First-principles data

GGA-PBEsol gives the (112̄0) surface of ordered Cd₀.₅Zn₀.₅O (space group #160) (5.0 Å film) an ionisation energy of 5.7 eV.
LDA predicts that a sheet of W2S3Se (space group Pmn21) (1 layer) (remark: doubtful) has an electron band mass of 0.41 m₀.
LDA gives the point defect O_F in Na₃PaF₈ (space group #139) (12.5% O) a net μ_spin per cell of 1 Bohr magnetons and a largest atomic spin magnetic moment of 0.657 Bohr magnetons.
RPBE gives LaY₅Al₂O₁₂ (space group #8) an electron band mass of 0.59 m₀.
LDA gives ZrSnS₄ (space group #10) a V/N of 21 Å³/atom.
GGA-PBE predicts that ordered Sn₀.₂Ge₀.₈Te (space group #8) has an E_f of -0.1 eV atom⁻¹.
r2SCAN+D3(BJ)-ATM predicts that the (110) surface of ordered Sc₀.₅In₀.₅N (space group #123) (6.9 Å film) has an electron affinity χ of 3.7 eV.
GGA-PBE predicts that the point defect Li_Cd in CdZn₂S₂Se (space group #156) (1 in 4) (remark: doubtful: it includes the strain energy of another functional's geometry) has a substitutional energy of -0.6 eV.
PET-OMat-S (machine-learned potential) gives FeNi (space group #221) (remark: doubtful: the cell and its end members may not have kept one structure) an enthalpy of mixing ΔH_mix with respect to pure Im3̄m iron and Im3̄m nickel of 37.39 meV/atom.
EAM (force field) predicts that the (001) surface of Cu (space group #225) (5.4 Å film) has an E_surf of 1.3 J m-2. Experiment gives Cu (Fm-3m) a mean surface energy of 1.65 J/m².
PW91 predicts that ilmenite NaBiO₃ has a V/N of 16 Å³/atom. In experiments on it, the volume is 14.31 Å³/atom (diffraction).
EAM (force field) gives the (110) surface of B2 NiAl (space group #221) (10.1 Å film) an E_surf of 1.9 J m-2.
GGA-PBEsol predicts that the neutral point defect V_Ge (site 1 of 2) in ordered Si₀.₅Ge₂.₅N₄ (space group #82) (28-atom cell) (remark: doubtful) has a largest atomic spin magnetic moment of 0.258 Bohr magnetons.
LAK gives Sn3GeO8 (space group Pmmm) a calculated max. energy gap near E_F of 1.831 eV and a calculated highest occupied to lowest unoccupied eigenvalue gap of 1.831 eV.
GGA-PBEsol predicts that the (010) surface of SnGeO4 (space group P21/c) (9.8 Å film) has a calculated band gap of 1.2 eV.
HSE06@PBE gives the (100) surface of InGaAlSb₃ (space group #44) (8.9 Å film) an electron affinity χ of 3.7 eV.
optB86b-vdW predicts that the point defect P_Ge in diamond-cubic Ge (space group #227) (1 in 32) has a DOS within ~0.4 eV of E_F of 0.195 states/eV per atom.
HSE06@PBE gives the (001) surface of B1 PbSe (15.5 Å film) an ionisation energy of 4.8 eV.
GGA-PBE gives the (112̄0) surface of ordered InP₀.₅Sb₀.₅ (space group #160) (8.8 Å film) a calculated lowest direct band-gap energy E_dir of 0.962 eV.
r²SCAN gives ordered Ti₀.₇₅Zr₀.₂₅O₂ (space group #111) an E_f of -3.4 eV atom⁻¹.
r²SCAN gives the (0001) surface of phenacite-type Ge₃N₄ (7.7 Å film) an E_surf of 2.3 J m-2.
LAK predicts that Al2NP (space group P3m1) (remark: doubtful: it includes the strain energy of another functional's geometry) has an E_f of -0.8 eV atom⁻¹.
GGA-PBEsol predicts that the (112̄0) surface of LaLuO₃ (space group #156) (3.7 Å film) has a calculated band gap of 2.9 eV. Experimentally, LaLuO3 (Pnma) has an optical gap of 5.6 eV (at an unstated temperature, on a single crystal).
GGA-PBEsol gives Hf₈Al₃Ge (space group #89) a DOS within ~0.4 eV of E_F of 0.839 states/eV per atom.